With HSE06, we obtain for CoAlO3 (R-3, No. 148) a computed minimum direct energy gap of 4.54 eV, a ρ of 5.26 g/cc and a signed distance to the hull of all other phases (positive above) of 65 meV per atom. Calculations on NaBeP (P63/mmc, No. 194) with HSE06 yield a computed minimum direct energy gap of 2.62 eV. With HSE06, we obtain for BaSb2Te4 (C2/m) a computed minimum direct energy gap of 1.37 eV and a computed Eg^SOC of 0.98 eV. With HSE06, we obtain for Hg2Cd3TeS4 (I-4m2, No. 119) a computed minimum direct energy gap of 0.67 eV. Calculations on Ca3Dy2O6 (C2/m, No. 12) with HSE06 (remark: 4f levels left out) yield a computed minimum direct energy gap of 5.56 eV. Calculations on PtSb2(PO4)2(P2O7)2 (R-3) with HSE06 yield a computed minimum direct energy gap of 2.62 eV and a computed Eg^SOC of 2.60 eV. Calculations on tin selenide (R3m, No. 160) with HSE06 yield a computed minimum direct energy gap of 0.19 eV and a computed Eg^SOC of 0.00 eV. As measured, SnSe (Pnma) has a band gap of 0.91 eV (300 K, optical absorption edge). As measured, SnSe (orthorhombic layered Pmcn, Pnma) has a smallest direct gap of 1.05 eV (300 K, polarised white-light reflection/transmission). Calculations on La3GdO4Cl4 (Pmm2, No. 25) with HSE06 yield a computed minimum direct energy gap of 5.75 eV. Calculations on InAl(BO3)2 (R-3) with HSE06 yield a computed minimum direct energy gap of 6.06 eV and a computed Eg^SOC of 6.00 eV. Calculations on TlInP2 (I-42d, No. 122) with HSE06 yield a computed minimum direct energy gap of 0.41 eV and a computed Eg^SOC of 0.37 eV. Calculations on Mg2SnSiAs4 (I-4) with HSE06 yield a computed minimum direct energy gap of 1.90 eV and a computed Eg^SOC of 1.82 eV. With HSE06, we obtain for Ag2BeSiSe2S2 (P1) a computed minimum direct energy gap of 2.94 eV. Calculations on AcWN3 (Pca21, No. 29) with HSE06 yield a computed minimum direct energy gap of 1.28 eV, a computed Eg^SOC of 1.29 eV, a ρ of 11.21 g/cc and a signed distance to the hull of all other phases (positive above) of -49 meV per atom. With HSE06, we obtain for PbBiO2Cl (Cmcm) a computed minimum direct energy gap of 3.09 eV and a computed Eg^SOC of 2.90 eV. Experiment gives it an optical gap of 2.45 eV (at an unstated temperature, by diffuse reflectance, on a powder). Calculations on palladium tetrafluoride (Fdd2, No. 43) with HSE06 yield a computed minimum direct energy gap of 3.01 eV. Calculations on zirconia (P21/m, No. 11) with HSE06 yield a computed minimum direct energy gap of 5.72 eV. Experiment gives ZrO2 (monoclinic, P21/c) a smallest direct gap of 5.3 eV (electron energy loss spectroscopy).